HSE06 predicts that zinc blende CdS (+1.2% biaxial strain parallel to (001)) has a calculated band gap E<sub>g</sub> of 1.78 eV. In the lab, unstrained CdS (zincblende, F-43m) shows a band gap of 2.4 eV (300 K, direct).
HSE06 gives cubic AsHgLi in F-43m a calculated band gap E<sub>g</sub> of 0.00 eV.
PBEsol0 predicts that InSb (8 GPa) has a calculated band gap E<sub>g</sub> of 1.67 eV. Experimentally, InSb (sphalerite, F-43m) at ambient pressure has a band gap of 0.18 eV (at Γ).
revPBE predicts that hexagonal GeMo in P-6m2 has a calculated band gap E<sub>g</sub> of 0.00 eV.
PBEsol gives Li2CuAs in P63/mmc (on the lattice of Li2CuP) a calculated band gap E<sub>g</sub> of 0.00 eV.
HSE06@PBE gives ClNa (using the AgCl cell parameters) a calculated band gap E<sub>g</sub> of 6.85 eV. Measurements on unstrained ClNa (Fm-3m) find a band gap of 8.75 eV.
PBE predicts that trigonal As<sub>2</sub>CaMg<sub>2</sub> in P-3m1 has a calculated band gap E<sub>g</sub> of 1.25 eV.
HSE06 gives zinc blende BP (uniaxial strain ε = -0.5% along [110]) a calculated band gap E<sub>g</sub> of 2.10 eV. In experiments on unstrained BP (F-43m), the band gap is 2.2 eV (powder, optical spectroscopy).
HSE06 predicts that trigonal AlAs<sub>2</sub>Ga in P3m1 (4 GPa) has a calculated band gap E<sub>g</sub> of 1.85 eV.
r2SCAN predicts that LaRbS2 in R-3m (keeping the KLaS2 lattice) has a calculated band gap E<sub>g</sub> of 2.92 eV. As measured, LaRbS2 (R-3m) has an optical gap of 3.84 eV (at room temperature, from photoluminescence excitation spectra, on an Eu-doped single crystal).
HSEsol predicts that monoclinic As<sub>3</sub>BiMg<sub>6</sub> in Cm has a calculated band gap E<sub>g</sub> of 1.05 eV.
HSE06@PBE predicts that tetragonal B<sub>2</sub>PSb in P-4m2 has a calculated band gap E<sub>g</sub> of 1.17 eV.
HSE06@PBE predicts that trigonal AlGaN<sub>2</sub> in P3m1 (-2.4% biaxial strain parallel to (0001)) has a calculated band gap E<sub>g</sub> of 4.30 eV.
PBEsol predicts that Cs2PbCl6 in Fm-3m (+1.2% biaxial strain in the (001) plane) has a calculated band gap E<sub>g</sub> of 1.33 eV.
HSE06@PBE predicts that B1 PbSe has a calculated band gap E<sub>g</sub> of 0.64 eV. As measured, PbSe (Fm-3m) has a band gap of 0.26 eV (NaCl type, at L).
HSE06@PBE gives B1 MgS (-1% biaxial strain parallel to (001)) a calculated band gap E<sub>g</sub> of 3.86 eV.
LDA gives trigonal Ga<sub>2</sub>InN<sub>3</sub> in P3m1 (using the InAl<sub>2</sub>N<sub>3</sub> cell parameters) a calculated band gap E<sub>g</sub> of 0.68 eV.
GW (G₀W₀@PBE) predicts that SeZn (using the ZnS cell parameters) has a calculated band gap E<sub>g</sub> of 3.16 eV. As measured, unstrained SeZn (cubic (Td)) has a band gap of 2.82 eV (single crystal, direct).
PBE predicts that GaP (using the GaAs cell parameters) has a calculated band gap E<sub>g</sub> of 0.56 eV. In the lab, GaP (F-43m) shows a band gap of 2.25 eV (p-type).
HSE06@PBE gives KLaS2 in R-3m a calculated band gap E<sub>g</sub> of 3.55 eV. Measurements on KLaS2 (R-3m) find an optical gap of 3.82 eV (at room temperature, from the photoluminescence excitation spectrum, on a lightly Eu-doped single crystal).
GW (G₀W₀@PBE) gives KF in Fm-3m (at 15 GPa) a calculated band gap E<sub>g</sub> of 11.25 eV. Experimentally, KF (rocksalt, Fm-3m) at ambient pressure has a band gap of 10.7 eV.
non-SCC DFTB (tight binding) predicts that BN in F-43m (-2% uniaxial strain along [110]) has a calculated band gap E<sub>g</sub> of 8.56 eV. Experiment gives unstrained BN (cubic, F-43m) a band gap of 6.0 eV (uncertainty 0.5 eV, X-ray emission spectra).
HSE06@PBE predicts that wurtzite MgSe in P63mc has a calculated band gap E<sub>g</sub> of 3.56 eV. In experiments on MgSe (zinc blende, F-43m), the band gap is 4.05 eV (300 K).
PBEsol gives cubic CaPb<sub>3</sub>Te<sub>4</sub> in Pm-3m a calculated band gap E<sub>g</sub> of 0.73 eV.
GW (G₀W₀@PBE) gives cubic AsB in F-43m (-1.2% biaxial strain parallel to (001)) a calculated band gap E<sub>g</sub> of 1.62 eV. Measurements on unstrained AsB (zincblende, F-43m) find a band gap of 1.83 eV (single crystal, UV-Vis transmission).
HSE06@PBE predicts that cubic HI<sub>3</sub>Na<sub>4</sub> in Pm-3m has a calculated band gap E<sub>g</sub> of 3.92 eV.
PBE predicts that rhombohedral KSe<sub>2</sub>Y in R-3m (using the KYS<sub>2</sub> cell parameters) has a calculated band gap E<sub>g</sub> of 1.54 eV.
GW (G₀W₀@PBE) gives cubic AsLi<sub>3</sub> in Fm-3m a calculated band gap E<sub>g</sub> of 1.91 eV.
HSE06 gives antifluorite Rb<sub>2</sub>S in Fm-3m (+2.4% biaxial strain parallel to (110)) a calculated band gap E<sub>g</sub> of 2.92 eV.
PBE predicts that CsCl-type AgSc (uniaxial strain ε = +1% along [001]) has a calculated band gap E<sub>g</sub> of 0.00 eV.
WC gives NiCu3 in P4/mmm a calculated band gap E<sub>g</sub> of 0.00 eV. In the lab, Cu0.75Ni0.25 (alloy, Fm-3m) shows a band gap of 0 eV (metallic, no gap).
r2SCAN predicts that trigonal Al<sub>2</sub>Ge<sub>2</sub>La in P-3m1 (uniaxial strain ε = -2% along [0001]) has a calculated band gap E<sub>g</sub> of 0.00 eV. Experimentally, unstrained Al2Ge2La (P-3m1) has a band gap of 0 eV (a metal, no gap).